First-principles data

formula; symmetry; case; functional; remark; volume per atom [A^3/atom]; experimental value
InBiTeSe; R3m; 1 + 1 superlattice; N12; -; 31; -
MgZnC3; P2/c; 2 + 2 superlattice; DFT-r2SCAN; -; 12; -
CoNiCuSn; Amm2; 1 + 1 superlattice; DFT-PBEsol; -; 13; -
BaSrAu2As2; P-3m1; 1 + 1 superlattice; MACE-MPA-0 (machine-learned potential); -; 27; -
Hf4Co2NiPt; Pm; 1 + 1 superlattice; DFT-PBEsol; -; 16; -
Sr2BiBr; R-3m; -; PBEsol+D3; -; 35; -
InBiV2O8; P2/c; 2 + 2 superlattice; DFT-PBEsol; -; 12; -
NaYbSe2; P63/mmc; -; DFT-r2SCAN; -; 25; NaYbSe2 (R-3m): volume 24.67 Å³/atom (298 K, diffraction)
ScInAl2Sb4; P3m1; 2 + 2 superlattice; DFT-r2SCAN; -; 29; -
TaRuCoAl; F-43m; -; DFT-r2SCAN; -; 14; -
Hf3Si; Pm-3n; -; DFT-r2SCAN; -; 19; -
NbCoSi; Pnma; -; DFT-PBEsol; -; 13; -
ZrCu; Cmmm; -; BEEF-vdW; doubtful: it relaxed to a cell whose proportions differ from the given one's by over 8%; 18; -
Sr3MgSe4; P4/mmm; -; DFT-PBEsol; -; 28; -
ordered Cd0.5Hg0.5Te; P3m1; 2 + 2 superlattice; Stillinger-Weber (force field); -; 34; -
L10 NiFe; -; -; MEAM (force field); -; 12; volume 11.49 Å³/atom (diffraction)